DFT results

* orthorhombic Fe₃CoPdNi in Amm2, #38, (010)-oriented surface, thickness t = 7.1 Å: DFT (LDA) computed band gap Eg 0.00 eV
* monoclinic HfSnS₂Se₂ in Pm, #6, 2D slab, 2 monolayers: hybrid DFT (HSE06) computed band gap Eg 0.18 eV
* beta-GaSe in P6₃/mmc, #194, 2D slab, 1-layer: HSE06@PBE computed band gap Eg 2.84 eV; vs expt.: GaSe (P63/mmc): band gap = 2.3 eV (film, 3 layers, 77 K, scanning tunnelling spectroscopy)
* monoclinic ordered Hf₀.₆Ti₀.₄N in C2/m, #12: DFT (r2SCAN) computed band gap Eg 0.00 eV
* tetragonal zircon BiVO₄, (110)-oriented surface, thickness t = 7.7 Å: hybrid DFT (HSE06) computed band gap Eg 3.43 eV
* trigonal GeSSe in P3m1, #156: r²SCAN+D3(BJ) computed band gap Eg 0.35 eV
* triclinic ordered GeSe₁.₅S₀.₅ in P1, #1: DFT (PBEsol) computed band gap Eg 1.53 eV
* monoclinic AlInGaAs₃ in Cc, #9: DFT (r2SCAN) computed band gap Eg 1.12 eV
* tetragonal ordered Sc₀.₅In₀.₅N in P4/mmm, #123: PW91 computed band gap Eg 0.44 eV
* dhcp Co in P6₃/mmc, #194, (0001)-oriented surface, thickness t = 9.9 Å: DFT (LDA) computed band gap Eg 0.00 eV; vs expt.: bulk Co (phase not stated): band gap = 0 eV (a metal, no gap)
* monoclinic ordered Hf₀.₅Zr₀.₅O₂ in Pc, #7, (010)-oriented surface, thickness t = 5.2 Å: DFT (LDA) (remark: doubtful: the cells may differ in a second way, such as a distortion that only some of them made, so their differences needn't come from the stated change) computed band gap Eg 3.80 eV
* BaPbS2 in R-3m, (11-20) surface, 8.7 Å film: DFT (PBEsol) computed band gap Eg 1.92 eV
* zinc blende AlAs in F4̄3m, #216: HSE06@PBE computed band gap Eg 2.14 eV; vs expt.: band gap = 2.16 eV (cubic, indirect)
* MgCd2Zn3Se6 in P31m: hybrid DFT (HSE06) computed band gap Eg 2.34 eV
* ZnS, film, in (101̄0) orientation,, roughly 10 Å in thickness, outermost S sites occupied by Te: hybrid DFT (HSE06) computed band gap Eg 1.77 eV
* orthorhombic K₂PdO₂ in Immm, #71, (010)-oriented surface, thickness t = 5.3 Å: DFT (r2SCAN) computed band gap Eg 0.29 eV